cubic spinel Ge3N4
functional: PBE0@PBE
calculated direct band gap: 3.856 eV

BaO (P4/nmm)
functional: LDA
mean atomic volume: 19.1 Å³/atom

tetragonal Ca2TiNbO6 (P4/mmm, No. 123)
functional: PBE
electronic density of states near the Fermi level (within about 0.2 eV): 0.207 states/eV per atom

cubic BaCrO3
functional: PBEsol
remark: not the ground state
E_f: -2.44 eV per atom

trigonal InGaPAs (P3m1, No. 156), (0001)-plane biaxial strain: +1%
functional: GFN1-xTB (tight binding)
mean atomic volume: 24.9 Å³/atom

monoclinic Sc3InAl2N6 (Cm, No. 8), (001)-plane biaxial strain: +0.75%
functional: PBEsol
mean atomic volume: 10.6 Å³/atom

trigonal Mo2Se3Te (P3m1, No. 156), -1.5% uniaxial strain parallel to [0001]
functional: PBE+D3(BJ)
calculated E_gap: 0.48 eV
experiment: Mo2Se3Te (alloy, P63/mmc): optical gap = 1.42 eV (1 layer, photoluminescence peak)

tetragonal Pb2SnNbO6 (P4/mmm, No. 123)
functional: PBE
electronic density of states near the Fermi level (within about 0.2 eV): 0.494 states/eV per atom

trigonal LaGe2SbTe5 (P3m1, No. 156), in the unit cell of YGe2SbTe5
functional: HSEsol
calculated direct band gap: 0.867 eV

Ba (Im-3m)
functional: PET-OMAD-S (machine-learned potential)
B_0: 7 GPa
experiment: bulk modulus = 10.3 GPa (300 K)

tetragonal In2AsSb (P-4m2, No. 115)
functional: PBEsol
C44: 29.47 GPa
Voigt-Reuss-Hill Poisson ratio ν_VRH: 0.303
Vickers hardness (empirical model): 3.384 GPa
polycrystalline P-wave velocity: 3.736 km s⁻¹
shear sound speed (polycrystalline): 1.984 km s⁻¹
Θ_D (elastic): 209.9 K

cubic RuFeNiAl (F-43m, No. 216)
functional: MACE-MPA-0 (machine-learned potential)
shear modulus (VRH average): 71.77 GPa
isotropic Young's modulus in the Voigt–Reuss–Hill (VRH) scheme: 192.0 GPa
C11: 243.5 GPa
C12: 173.3 GPa
C44: 115.4 GPa
Voigt-Reuss-Hill Poisson ratio ν_VRH: 0.337

ZrO2 (Pca21), -2% biaxial strain in the (001) plane
functional: r2SCAN
a-axis lattice constant: 5.180 Å
length of lattice vector b: 4.974 Å
unit-cell edge length c: 5.169 Å
crystallographic density D_x: 6.146 g/cm3
average nearest-neighbour interatomic distance: 2.055 Å
shortest bond length from O to its first coordination sphere: 2.022 Å
experiment: ZrO2 (Pca21): a = 5.26, b = 5.068, c = 5.077 Å (diffraction, on the paper's own axes); unstrained ZrO2 (phase not stated): density = 6.1 g/cm³ (ceramic, approximate value)

monoclinic InGaAl2Se6 (Cm, No. 8), (001)-plane biaxial strain: +2.4%
functional: LDA
remark: doubtful
hole effective mass m_h* harmonically averaged over directions: 0.711 mₑ

tetragonal AlPO4 (I-4, No. 82), +1.2% uniaxial strain parallel to [110]
functional: MACE-MPA-0 (machine-learned potential)
remark: without LO-TO splitting
maximum zone-center phonon frequency (no LO-TO splitting): 1087 cm-1

tetragonal BiMnO3 (P4mm, No. 99)
functional: rev-vdW-DF2
highest spin moment of any atom: 3.299 μB
experiment: BiMnO3 (monoclinic perovskite, C2): ordered moment = 3.2 μB (for Mn, 20 K, neutron powder diffraction)

orthorhombic TaMo3S8 (Pmm2, No. 25), ε = -2.4% along [001], all other strain components zero
functional: r2SCAN+D3(BJ)
average nearest-neighbour interatomic distance: 2.396 Å
shortest bond length from Ta to its first coordination sphere: 2.425 Å
maximum distance from Ta to its first-shell neighbors: 2.426 Å

monoclinic In2AlP3 (Cc, No. 9)
functional: PET-OMat-S (machine-learned potential)
mean atomic volume: 24.3 Å³/atom

FePtNi2 (Pmm2)
functional: SevenNet-0 (machine-learned potential)
B_0: 149 GPa

tetragonal MgSn3O4 (P4mm, No. 99)
functional: LDA
hole effective mass m_h* harmonically averaged over directions: 1.060 mₑ

orthorhombic LaScO3, +3% uniaxial strain parallel to [001]
functional: PBEsol
a-axis lattice constant: 5.703 Å
length of lattice vector b: 7.972 Å
unit-cell edge length c: 5.808 Å
crystallographic density D_x: 5.832 g/cm3
average nearest-neighbour interatomic distance: 2.156 Å
shortest bond length from La to its first coordination sphere: 2.394 Å
experiment: LaScO3 (Pnma): a = 5.791, b = 8.095, c = 5.68 Å (diffraction, on the paper's own axes); unstrained LaScO3 (perovskite, Pnma): density = 5.786 g/cm³ (from unit-cell volume)

tetragonal Zr2Ga3Al3 (I-4m2, No. 119), (001)-plane biaxial strain: +1.6%
functional: PBEsol
electronic density of states near the Fermi level (within about 0.2 eV): 0.279 states/eV per atom
ΔE vs. the undeformed cell: 6.235 meV/atom
mean biaxial stress (tension positive): 3.649 GPa

LaGaO3 (Imma)
functional: PBEsol
mean atomic volume: 11.7 Å³/atom
experiment: LaGaO3 (Pnma): volume = 11.74 Å³/atom (diffraction)

hexagonal GaS, (0001)-plane biaxial strain: -0.75%
functional: MACE-MPA-0+D3(BJ) (machine-learned potential)
remark: without LO-TO splitting
maximum zone-center phonon frequency (no LO-TO splitting): 362 cm-1
experiment: unstrained GaS (layered hexagonal, P63/mmc): highest zone-centre phonon = 359 cm⁻¹ (Raman spectroscopy)

TaMoN2 (R-3m)
functional: r2SCAN
electronic density of states near the Fermi level (within about 0.2 eV): 0.653 states/eV per atom
mean carrier speed at the Fermi energy: 5.584 10⁵ m/s

hexagonal Ga3V3As8 (P-6, No. 174)
functional: PBEsol
calculated E_gap: 0.00 eV

zinc-blende SiSn
functional: PBEsol
E_f: 0.14 eV per atom

trigonal InAlN2 (P3m1, No. 156), at 1.5 GPa
functional: PBEsol
calculated direct band gap: 0.958 eV
experiment: Al0.5In0.5N (alloy, wurtzite, P63mc): optical gap = 2.56 eV (film, sputtered on sapphire, degenerate n-type 10^20-10^21 cm-3, Burstein-Moss shifted)

orthorhombic Ag3CuIn8 (C222, No. 21), -1.6% uniaxial strain parallel to [100]
functional: PET-OMat-S (machine-learned potential)
remark: doubtful: it relaxed to a cell whose proportions differ from the given one's by over 8%
mean atomic volume: 22.6 Å³/atom

monoclinic NaLiAs2Se4 (Cm, No. 8), -2% uniaxial strain parallel to [010]
functional: PBEsol
a-axis lattice constant: 5.602 Å
length of lattice vector b: 5.373 Å
unit-cell edge length c: 11.81 Å
crystallographic density D_x: 4.640 g/cm3
average nearest-neighbour interatomic distance: 2.468 Å
shortest bond length from As to its first coordination sphere: 2.332 Å

In4GaP2As3 (R3m), +1% biaxial strain in the (11-20) plane
functional: MACE-MPA-0 (machine-learned potential)
mean atomic volume: 27.7 Å³/atom

trigonal PbSi5C5Sn (P3m1, No. 156), (0001)-plane biaxial strain: -0.8%
functional: rev-vdW-DF2
mean atomic volume: 13.5 Å³/atom